DFT results

We ran r2SCAN on CsTa10Nb4W12S4 (P4/mmm) and found that its shear elastic modulus is 51 GPa and its Young's modulus E is 134 GPa.
When spinel ZnIn2O4 (Fd-3m) is calculated with r2SCAN, the shear elastic modulus is 64 GPa and the Young's modulus E is 170 GPa.
We ran r2SCAN on Na2La2Ti2GeO10 (I4/mmm) and found that its shear elastic modulus is 68 GPa and its Young's modulus E is 176 GPa.
When Fe13 Ir3 (P4/mmm) is calculated with r2SCAN, the shear elastic modulus is 93 GPa and the Young's modulus E is 242 GPa.
We ran r2SCAN on B1 Co10 P4 Pt20 (P4/m) and found that its shear elastic modulus is 81 GPa and its Young's modulus E is 217 GPa.
We ran r2SCAN on Ta16Au3C8Sb3 (Imm2) and found that its shear elastic modulus is 94 GPa and its Young's modulus E is 246 GPa.
When pyrochlore samarium zirconate is calculated with r2SCAN, the shear elastic modulus is 96 GPa and the Young's modulus E is 245 GPa. As measured, it has a shear modulus of 90 GPa (powder) and a Young's modulus of 231 GPa (powder).
We ran r2SCAN on Cr2 Si2 Th1 (I4/mmm) and found that its shear elastic modulus is 78 GPa and its Young's modulus E is 191 GPa.